With vdW-DF-cx, we obtain for rhombohedral CHf2NTa (#160) an electronic density of states near the Fermi level (within about 0.2 eV) of 0.224 states/eV per atom.
Calculations on TaNb3AsBi3 (Pmm2) (-1.2% uniaxial strain along [010]) with r2SCAN+SOC yield an electronic density of states near the Fermi level (within about 0.2 eV) of 0.255 states/eV per atom.
Calculations on monoclinic Ag2GeHgSSe3 (#8) (ε_biax = +1% in the (001) plane) with r²SCAN yield a distance from Ag to its farthest first-shell neighbor of 2.678 Å and a lattice strain Δd/d0 of the (001) planes of -1.412 %.
Calculations on trigonal Al2AsBP2 (#156) (ε_biax = -1% in the (10-10) plane) with GGA-PBEsol yield a lowest q = 0 optical phonon frequency ν_opt (minus sign if imaginary) of 82.57 cm^-1, a directionally averaged lattice thermal conductivity κL at room temperature of 39.36 W/mK, a κL perpendicular to c at room temperature of 43.45 W/mK, a κL,c(300 K) of 31.20 W/mK and an average lattice thermal conductivity of the isotopically pure crystal at room temperature of 39.62 W/mK.
With MACE-MPA-0 (machine-learned potential), we obtain for Zn8PdPt (P4/m) a volume per atom of 14.4 A^3/atom.
Calculations on tetragonal AsAu3Te4 (#121) with r²SCAN yield a lowest q = 0 optical phonon frequency ν_opt (minus sign if imaginary) of 23.65 cm^-1.
Calculations on CuAu2AsSe4 (I-42m) with r²SCAN (remark: without LO-TO splitting) yield a highest Γ-point phonon frequency of 207 cm^-1.
Calculations on monoclinic intermetallic TaWMo2 (#12) with r2SCAN+D3(BJ)-ATM+SOC yield a ΔHf of -0.09 eV per atom.
With r²SCAN, we obtain for orthorhombic intermetallic NbNi2 (#71) an electronic density of states near the Fermi level (within about 0.2 eV) of 0.692 states/eV per atom and a mean magnitude of the group velocity on the Fermi surface of 3.763 10⁵ m/s.
Calculations on tetragonal MnZn3Te4 (manganese zinc telluride) (#111) (ε_biax = +1.6% in the (110) plane) with HSE yield a volume per atom of 30.5 A^3/atom.
With HISS, we obtain for Be2SnSiAs4 (I-4) (-1.6% biaxial strain in the (110) plane) a lowest q = 0 optical phonon frequency ν_opt (minus sign if imaginary) of 105.6 cm^-1.
Calculations on rhombohedral Ba2IN (#166) with GGA-PBEsol yield a directionally averaged hole effective mass (harmonic mean) of 1.303 m0, an isotropic shear modulus μ (Hill approximation) of 17.96 GPa, a VRH-averaged elastic modulus E of 46.94 GPa, an elastic stiffness coefficient c11 of 60.92 GPa and an elastic stiffness coefficient c12 of 28.91 GPa.
Calculations on LuZr3 (Pmm2) with r²SCAN yield a volume per atom of 24.5 A^3/atom.
With HSE, we obtain for Ca3SnSe4 (P4/mmm) (-0.8% biaxial strain in the (001) plane) a lattice strain Δd/d0 of the (001) planes of 0.263 %.
Calculations on cubic Zn2Si (zinc silicide) (#225) with PET-OMAD-S (machine-learned potential) (remark: without LO-TO splitting) yield a highest Γ-point phonon frequency of 233 cm^-1.
Calculations on cubic zinc telluride (+2.25% shear, axes [001] and [110]) with GGA-PBEsol (remark: without LO-TO splitting) yield a highest Γ-point phonon frequency of 183 cm^-1. As measured, unstrained ZnTe (zinc blende, F-43m) has a highest zone-centre phonon of 177 cm⁻¹ (single crystal, 300 K, off-resonance Raman).
With GW (G0W0@PBE), we obtain for rhombohedral STeW (#160) a theoretical smallest direct gap of 1.853 eV.
With GGA-PBEsol, we obtain for Sn2PbO6 (Cm) a volume per atom of 13.5 A^3/atom.
Calculations on BaMnO2 (Cmcm) (on the lattice of BaCuO2) with MACE-MPA-0 (machine-learned potential) yield a lowest q = 0 optical phonon frequency ν_opt (minus sign if imaginary) of -33.32 cm^-1.
Calculations on rhombohedral CdMgSSe (#160) with GGA-PBEsol (remark: doubtful) yield a ⟨ε∞⟩ of 5.643 and a directionally averaged long-wavelength refractive index of 2.376.
Calculations on monoclinic Hg2Se3TeZn2 (#8) (+2.4% biaxial (001) strain at constant perpendicular cell length) with r²SCAN yield an energy difference ΔE with respect to the unstrained lattice of 11.24 meV atom⁻¹ and an average in-plane stress (tensile positive) of 2.596 GPa.
Calculations on Rb2ScInI4Br2 (P-1) with GGA-PBEsol (remark: doubtful) yield an effective mass of electrons of 0.93 m0.
With HSE, we obtain for cubic intermetallic MgHfPd2 (#225) (ε_biax = +2% in the (111) plane) (remark: without LO-TO splitting) a highest Γ-point phonon frequency of 273 cm^-1.
Calculations on tetragonal intermetallic OsGaTl (#107) with GGA-PBEsol yield an elastic stiffness coefficient c13 of 59.56 GPa, an elastic stiffness coefficient c33 of 139.0 GPa, an elastic stiffness coefficient c44 of 58.14 GPa, a Hill-averaged Poisson ratio of 0.281, a longitudinal sound speed in the polycrystalline material of 3.532 km s⁻¹ and a transverse acoustic velocity vT in polycrystalline form of 1.950 km s⁻¹.
Calculations on GaAlTe3 (Cmc21) with vdW-DF2 yield a highest zone-center phonon frequency of the computed cell of 238.8 cm^-1.
Calculations on Al (Fm-3m) with r2SCAN+SOC yield a volume per atom of 15.9 A^3/atom. In experiments on it, the volume is 16.41 Å³/atom (diffraction).
With GGA-PBEsol, we obtain for tetragonal BaSnN2 (barium tin nitride) (#122) a bulk modulus B of 87 GPa.
With rVV10, we obtain for tetradymite (Bi2STe2) (+1.2% shear, axes [11-20] and [0001]) a lowest q = 0 optical phonon frequency ν_opt (minus sign if imaginary) of 34.75 cm^-1.
With GGA-PBEsol, we obtain for InAl3P3As (Pmm2) (-0.75% biaxial strain in the (001) plane) (remark: without LO-TO splitting) a highest Γ-point phonon frequency of 444 cm^-1.
Calculations on tetragonal NaGaPbO4 (sodium gallium lead oxide) (#82) with HSE yield a theoretical smallest direct gap of 2.928 eV.
With PET-OMat-S (machine-learned potential), we obtain for tetragonal intermetallic V2NiPd5 (#139) a ΔHf of -0.20 eV per atom.
With r²SCAN, we obtain for orthorhombic intermetallic HfTiNi2W2 (#44) (remark: doubtful: the cell and its end members may not have kept one structure) an enthalpy of mixing ΔH_mix from the F-43m end members HfTiNi4 and HfTiW4 of 172.7 meV atom⁻¹.